Computed values

Cu3Au-type Pt3In by SCAN => atomic volume 16 Å³ per atom [measured: volume 15.86 Å³/atom (diffraction)]
Ca2YMg3 (#123) by MS-B86bl => density of states N(E) averaged over approximately EF ± 0.2 eV 0.987 states/eV per atom
Mg3IrAu2 (#123) by PET-OMAD-S (machine-learned potential) => bulk modulus B 101 GPa
HfRhPtIn (#119) by DFT-PBEsol (remark: without LO-TO splitting) => top zone-centre optical mode 187 1/cm
SrTaIr (#129) by hybrid DFT (HSE06) => lowest zone-centre optic mode frequency (negative when imaginary) 79.13 1/cm
CaTaIr2Al (#119) by DFT (LDA) => enthalpy of formation -0.6 eV per atom
rock-salt CaO (#225), +2% isotropic strain within the (110) plane by hybrid DFT (HSE06) => calculated electronic band gap 5.2 eV [measured: unstrained CaO (rock-salt, Fm-3m): band gap 7.09 eV]
Sc4S4TeSe (Imm2) by MACE-MPA-0+D3(BJ) (machine-learned potential) => enthalpy of formation -1.5 eV per atom
SrCoZn6 (#123) by hybrid DFT (HSE06) => enthalpy of formation -0.1 eV per atom
TiNb4AlC2 (#187) by TM => density of states N(E) averaged over approximately EF ± 0.2 eV 0.802 states/eV per atom
BaY2O4 (#63) by r2SCAN+rVV10 (remark: doubtful) => harmonic mean of the directional hole effective masses 2.538 m_e
TaV3WRu (#44) by r2SCAN+SOC => enthalpy of formation -0.2 eV per atom